Computed values

GGA-PBEsol predicts that Nb4WCN4 (P-6m2) has a lowest optical phonon at the zone centre (negative if imaginary) of 96.84 cm⁻¹, a resistivity from phonons at 300 K (in the basal plane) of 21.57 μΩ cm, a resistivity from phonons at 300 K (along c) of 370.2 μΩ cm, an electron-phonon coupling constant λ of 0.212 and an electrons' mean free path at 300 K of 8.567 nm.
vdW-DF2 gives K3RbSnGeAs4 (P1) a calculated band gap of 0.39 eV.
r²SCAN gives Y2Si3Al3 (Pmmm) (in the Y2Ga3Al3 lattice) a mean distance to the nearest neighbour of 2.959 Å and a mean distance from the Si site to its 12 nearest neighbours of 2.990 Å.
GGA-PBEsol gives Li2CuGaF6 (C2/m) a formation energy of -2.39 eV per atom.
GGA-PBEsol gives TiSi4C5 (I-4) ((001)-plane biaxial strain: +3.6%) an energy relative to the unstrained cell of 25.93 meV/atom and a mean in-plane stress, positive in tension of 10.25 GPa.
SevenNet-0+D3(BJ) (machine-learned potential) predicts that TiSnPtS6 (R3) ((0001)-plane biaxial strain: -1.2%) (remark: doubtful: it relaxed to a cell whose proportions differ from the given one's by over 8%) has an energy relative to the unstrained cell of 2.030 meV/atom and a mean in-plane stress, positive in tension of -1.439 GPa.
SG4 gives GeSi3 (P-3m1) a volume of 20.4 Å³ per atom.
GGA-PBEsol gives carborundum (Imm2) ((010)-plane biaxial strain: +0.75%) a volume of 10.9 Å³ per atom. In experiments on unstrained SiC (R3m), the volume is 10.35 Å³/atom (diffraction).
N12 predicts that Na2BaSrSb2 (P-4m2) has a formation energy of -0.57 eV per atom.
HSE predicts that CGSe (R-3m) has a density of 5.277 g/cm³, a mean distance to the nearest neighbour of 2.351 Å, a lattice constant a of 3.813 Å, a lattice constant c of 21.83 Å and a mean distance from the Se site to its 4 nearest neighbours of 2.511 Å. In the lab, CuGaSe2 (chalcopyrite, I-42d) shows a density of 5.57 g/cm³ (X-ray density, X-ray diffraction).
GGA-PBEsol predicts that K2SnWO6 (Fm-3m) has an electron effective mass of 0.33 electron masses.
r²SCAN gives Zr2SnGeO8 (Cmmm) a volume of 11.8 Å³ per atom.
LDA gives ScZrAl4 (F-43m) a density of states within about 0.2 eV of the Fermi level of 0.395 states/eV per atom.
rigid-ion Morse (force field) predicts that Sc2ZnGeO6 (R3) (remark: without LO-TO splitting) has a highest zone-center phonon of 802 cm⁻¹.
LAK predicts that AlBN2 (Pmc2_1) (pressure: 6 GPa) has a calculated band gap of 5.19 eV.
SCAN+rVV10 predicts that RhCu3 (Pmmm) (in the AuCu3 lattice) has a magnetic moment of 0.17 μB per atom.
PBEsol+DMFT gives Li2RhIn (F-43m) (in the Li2AgIn lattice) a largest lasting moment of a d shell in the paramagnet of 0.059 μB, a largest instantaneous moment of a d shell of 1.103 μB and a mass enhancement of the quasiparticles of 1.093.
GGA-PBEsol predicts that RePt5 (Cmmm) has an elastic Debye temperature of 309.2 K.
sX-LDA gives In4Al2P3Sb3 (P3m1) (-0.8% uniaxial strain along [11-20]) a calculated band gap of 0.00 eV.
vdW-DF2 predicts that rhombohedral KNbO3 (R3m) has a volume of 13.9 Å³ per atom. In experiments on KNbO3 (P4mm), the volume is 12.98 Å³/atom (diffraction).
r²SCAN gives Hf4Sn2Bi5Sb (Fmm2) a mean distance from Bi to its 5 nearest neighbours of 3.063 Å.
HSE gives Ca8CoPt (Fm-3m) a density of states within about 0.4 eV of the Fermi level of 0.546 states/eV per atom, a shear modulus (Hill average) of 15.82 GPa, a Young's modulus (Hill average) of 39.86 GPa, a highest zone-centre vibration of the computed cell of 228.9 cm⁻¹, a Poisson's ratio (Hill average) of 0.260 and a longitudinal speed of sound in a polycrystal of 4.250 km/s.
PET-OMAD-S (machine-learned potential) predicts that HfNb4 (R-3m) has a formation energy of 0.04 eV per atom.
GGA-PBEsol gives In5AlAs2Sb4 (P3m1) (+2% biaxial strain parallel to (0001), zero out-of-plane strain) a lowest optical phonon at the zone centre (negative if imaginary) of 23.95 cm⁻¹.